Calculated properties

[B1WC] monoclinic Mg6TeS4Se in Cm: calculated electronic band gap = 3.78 eV
[rSCAN] half-Heusler TaCoSn in F-43m: calculated electronic band gap = 1.20 eV
[DFT-r2SCAN] orthorhombic Mg2SnO4 in Cmc21: calculated electronic band gap = 3.36 eV
[HSE12] hexagonal NbW3CN3 in P-6m2: calculated electronic band gap = 0.00 eV
[MS2] tetragonal CsNbO3 in P4mm, same cell size and shape as TlNbO3: calculated electronic band gap = 2.04 eV
[DFT (LDA)] monoclinic Mg2Si2PSb2As in C2: calculated electronic band gap = 0.76 eV
[DFT-HSE06] trigonal Ru2NiAl3 in P-3m1, (0001) plane strained biaxially by +3%: calculated electronic band gap = 0.00 eV
[mBJ] orthorhombic Al2TaNbO8 in Imm2: calculated electronic band gap = 3.50 eV
[DFT-HSE06] α-AgGaO2 in R-3m, +4.5% shear strain between [11-20] and [0001]: calculated electronic band gap = 2.02 eV; vs measured: unstrained AgGaO2 (3-layer polytype, R-3m): band gap 2.5 eV (powder, diffuse reflectance)
[DFT-PBEsol] Lu2OSeF2 in R-3m, -1% biaxial strain in the (11-20) plane: calculated electronic band gap = 2.66 eV
[B3PW91] La4O4TeS in Cmmm, +1.6% biaxial strain in the (100) plane, other dimensions held: calculated electronic band gap = 3.62 eV
[HISS+SOC] Ta2TiCN2 in Ama2: calculated electronic band gap = 0.00 eV